Simulation summary

According to GGA-PBEsol, monoclinic PtPdGe₂(010) (No. 11) (film thickness 5.5 Å) has a calculated band gap of 0.00 eV. According to HSE06@PBE, zinc-blende magnesium telluride(110) (film thickness 11.5 Å) has a calculated band gap of 3.21 eV. In experiments on bulk MgTe (F-43m), the band gap is 3.6 eV.